Computed values

| Compound | Space group | System | Method | Calculated bandgap energy [eV] | measured |
|---|---|---|---|---|---|
| orthorhombic SnBrCl | Pnma, orthorhombic | - | HSEsol | 3.5 | - |
| PbO | Pmn21 | - | HSE06 | 2.5 | PbO (litharge (α, tetragonal), P4/nmm): band gap 1.9 eV |
| orthorhombic TiSi₂O₆ | Fdd2, orthorhombic | - | HSE06 | 6.3 | - |
| monoclinic Fe₅O₅(OH)₃ | Cm, monoclinic | - | r2SCAN | 0.0 | - |
| cubic Os₂WGe | Fm3̄m, cubic | - | r2SCAN | 0.0 | - |
| ScAl3CO4 | R3m | start: HSE06 | GW (G0W0 from HSE06) | 1.5 | - |
| hexagonal HfPd₆Tl | P6̄m2, hexagonal | - | r2SCAN | 0.0 | - |
| monoclinic NH₄PCl₄ | C2/m, monoclinic | - | r2SCAN | 3.7 | - |
| trigonal BaGa₂GeSe₆ | P3, trigonal | without spin polarization | HSEsol | 2.3 | BaGa2GeSe6 (R3): band gap 2.81 eV |
| rhombohedral LiCrVTe₃ | R3̄, rhombohedral | - | r2SCAN+rVV10 | 0.2 | - |
| TlBiCd2O6 | R3 | - | HSE06 | 1.1 | - |
| rhombohedral CsLiHg₂S₃ | R3m, rhombohedral | - | r2SCAN+rVV10 | 0.8 | - |
| Nb2Re4BeC | Amm2 | no spin | r2SCAN | 0.0 | - |
| triclinic HS₂O₄Cl₃ | P1, triclinic | - | r2SCAN+D4 | 2.4 | - |
| LBO (LiB₃O₅) | - | - | HSE06 | 8.3 | optical gap 8.0 eV (single crystal, absorption edge at 155 nm) |
| KMnTe2 | I-4m2 | - | HSE06 | 0.0 | - |
| Ca2CuO2Cl2 | I4/mmm | - | HSE06 | 3.1 | band gap 2.0 eV (single crystal, 77 K, scanning tunnelling spectroscopy) |
| rhombohedral Mn₃AsTe₂ | R3̄m, rhombohedral | - | r2SCAN | 0.0 | - |
| LiLuSi | P-62m | - | r2SCAN | 0.0 | - |
| orthorhombic LuZr₂O₅F | Imm2, orthorhombic | - | r2SCANh | 5.3 | - |
| MgMn2Ga4 | P4/mbm | - | r2SCAN | 0.0 | - |
| orthorhombic Pb₄Fe₃O₈ | Amm2, orthorhombic | - | r2SCAN+U | 1.1 | - |
| cubic Na₃PSe₄ | P4̄3m, cubic | - | HSEsol | 3.6 | - |
| Li2CaGe | Fm-3m | - | HSE06 | 0.3 | - |